crystal	symmetry	system	lab value	functional	mean atomic volume [A^3/atom]
tetragonal calcium iridium indium nitride Ca2IrInN	#123	-	-	DFT (PBEsol)	19.3
TiV3C4	Pmm2	-	-	r2SCAN-L	11.8
rhombohedral In4AlPAs4	#160	-	-	DFT (PBEsol)	26.5
trigonal Rb4SeSO6	#156	-	-	r2SCAN meta-GGA	20.9
rock-salt SnSe	Fm-3m	-	volume = 27.27 Å³/atom (diffraction)	BEEF-vdW	28.7
1T-NbTe2	P-3m1	-0.5% uniaxial strain along [1-100]	unstrained NbTe2 (C2/m): volume = 26.20 Å³/atom (diffraction)	HSE06+D3(BJ)	23.9
tetragonal tantalum selenide Ta2Se	#129	-	volume = 18.67 Å³/atom (diffraction)	optB88-vdW	19.4
orthorhombic barium strontium copper oxide BaSrCu3O5	#38	-2% (001) biaxial strain	-	r2SCAN+rVV10	13.6
Sc2AlSi2	Immm	-	-	r2SCAN+SOC	17.5
Sr4Po3S	Pm-3m	-	-	optB88-vdW	37.2
In4Al2NSb5	Pm	-	-	HSEsol	28.3
monoclinic lanthanum yttrium thallium sulfide LaYTl2S4	#10	+0.8% (001) biaxial strain	-	MS1	28.4